When rhombohedral VSe2 in R3m is calculated with BEEF-vdW, the volume is 22 Å³ per atom.
When CaLa2TiO6 in R3 is calculated with SevenNet-l3i5 (machine-learned potential), the bulk modulus is 99 GPa.
We ran MACE-MPA-0 (machine-learned potential) on tetragonal Ni6Ga4AlIn in I4/mmm (remark: without LO-TO splitting) and found that its highest zone-center phonon frequency is 262 cm⁻¹.
When monoclinic Sr3Ca3Pt3AgAu2 in C2 is calculated with DFT (LDA) (remark: doubtful: it includes the strain energy of another functional's geometry), the formation energy is -0.7 eV per atom.
When orthorhombic AgPS in Pnma (biaxially strained by -1.2% in the (001) plane) is calculated with DFT-r2SCAN, the volume is 21 Å³ per atom.
When tetragonal InAl4N3As2 in I-4m2 is calculated with DFT (LDA), the formation energy is -0.8 eV per atom.
We ran HSEsol on cubic TiAuCuZn in F-43m and found that its density of states within about 0.2 eV of the Fermi level is 0.299 states/eV per atom and its mean Fermi velocity is 5.094 10⁵ m/s.
We ran DFT-PBEsol on tetragonal Hf2ZrInC in P4/mmm (remark: without LO-TO splitting) and found that its highest zone-center phonon frequency is 591 cm⁻¹.
We ran DFT-PBEsol on orthorhombic MgCd3Te2S2 in Fmm2 and found that its hole mass (harmonic mean over directions) is 0.254 m_e, its shear modulus (Hill average) is 14.79 GPa, its Young's modulus (Hill average) is 40.25 GPa, its highest zone-centre vibration of the computed cell is 317.4 cm⁻¹, its energy of mixing from MgCd3Te4 and MgCd3S4 in the I-42m structure is 38.09 meV/atom and its Poisson's ratio (Hill average) is 0.360.
We ran DFT-r2SCAN on hexagonal Ti4CuInN2 in P-6m2 and found that its formation energy is -1.1 eV per atom.
When monoclinic Li3AlGa2O6 in C2/m is calculated with MACE-MPA-0 (machine-learned potential), the formation energy is -2.4 eV per atom.
We ran vdW-DF-cx on rock-salt PbSe in Fm-3m (biaxially strained by +0.5% in the (110) plane) (remark: without LO-TO splitting) and found that its highest zone-center phonon frequency is 61 cm⁻¹. When unstrained PbSe (Fm-3m) is measured, the zone-centre TO phonon is 44 cm⁻¹ (300 K).
We ran PBEsol+D3 on chalcopyrite CuInTe2 (biaxially strained by -0.5% in the (110) plane) and found that its energy relative to the unstrained cell is 0.463 meV/atom and its mean in-plane stress, positive in tension is -0.472 GPa.
When tetragonal IrO2 in P4_2/mnm (-3% axial strain in the [001] direction) is calculated with SevenNet-0 (machine-learned potential), the volume is 11 Å³ per atom. As measured, unstrained IrO2 (P42/mnm) has a volume of 10.68 Å³/atom (diffraction).
We ran DFT (LDA) on tetragonal Ba2AlTaO6 in P4/mmm (remark: doubtful) and found that its mean electron effective mass is 0.41 electron masses.
We ran DFT-r2SCAN on orthorhombic Zn5STe4 in Imm2 and found that its formation energy is -0.6 eV per atom.
When half-Heusler HfRhAs in F-43m is calculated with DFT (LDA) (remark: without LO-TO splitting), the highest zone-center phonon frequency is 221 cm⁻¹.
When monoclinic In2AlGaP2Sb2 in Cm (biaxially strained by -2.4% in the (010) plane) is calculated with PET-MAD-S 1.6 (machine-learned potential), the lowest optical phonon at the zone centre (negative if imaginary) is 43.23 cm⁻¹.
When monoclinic Mg4AsPN6 in Cm is calculated with DFT-r2SCAN, the density is 3.493 g/cm³, the mean distance to the nearest neighbour is 1.817 Å, the lattice constant a is 5.698 Å, the lattice constant b is 9.825 Å, the lattice constant c is 4.877 Å and the β of the conventional cell is 90.18 °.
When orthorhombic FeRu3Al8 in Immm is calculated with DFT-PBEsol (remark: doubtful: it relaxed to a cell whose proportions differ from the given one's by over 8%), the formation energy is -0.6 eV per atom.
When orthorhombic AgPtCuAl in Pmmm is calculated with optB88-vdW, the density of states within about 0.2 eV of the Fermi level is 0.365 states/eV per atom and the mean Fermi velocity is 7.368 10⁵ m/s.
When CsSr2Nb3O10 in P4/mmm is calculated with DFT-r2SCAN, the volume is 15 Å³ per atom. When it is measured, the volume is 14.71 Å³/atom (diffraction).
When monoclinic BaSr3Mg2AsP3 in Cm is calculated with DFT-PBEsol (remark: doubtful), the mean electronic relative permittivity is 8.561 and the long-wavelength refractive index (mean over directions) is 2.926.
When rhombohedral ScNbC2 in R-3m is calculated with AM05, the formation energy is -0.7 eV per atom.
We ran EAM (force field) on rhombohedral Ti2W3 in R-3m ((0001) biaxial strain, ε∥ = +3%, ε⊥ = 0) and found that its energy relative to the unstrained cell is 42.95 meV/atom and its mean in-plane stress, positive in tension is 13.05 GPa.
We ran PET-OMat-S (machine-learned potential) on orthorhombic TiNbRu3Ga in Amm2 (+1.5% axial strain in the [001] direction) and found that its energy relative to the unstrained cell is 2.199 meV/atom and its uniaxial stress, positive in tension is 3.211 GPa.
When monoclinic Cd4Hg2Se2TeS3 in C2 is calculated with DFT-r2SCAN, the hole mass (harmonic mean over directions) is 0.194 m_e, the highest zone-centre vibration of the computed cell is 268.0 cm⁻¹ and the energy of mixing from Cd2HgSeTe2 and Cd2HgSeS2 in the Imm2 structure is 18.31 meV/atom.
We ran N12 on trigonal B2NP in P3m1 ((10-10) biaxial strain, ε∥ = +3%, ε⊥ = 0) (remark: without LO-TO splitting) and found that its highest zone-center phonon frequency is 895 cm⁻¹.
We ran DFT-PBEsol on AgF2H in P63/mmc and found that its static dielectric constant is 8.
We ran vdW-DF-cx on cubic RbSrMgIn in F-43m (remark: doubtful: it includes the strain energy of another functional's geometry) and found that its formation energy is 0.0 eV per atom.
We ran SevenNet-l3i5 (machine-learned potential) on trigonal SnGeSi in P3m1 (biaxially strained by -1% in the (0001) plane) and found that its volume is 26 Å³ per atom.
When monoclinic SrN2 in C2/c is calculated with DFT-r2SCAN, the density is 4.194 g/cm³, the mean distance to the nearest neighbour is 1.643 Å, the lattice constant a is 6.660 Å, the lattice constant b is 4.141 Å, the lattice constant c is 6.850 Å and the β of the conventional cell is 104.2 °.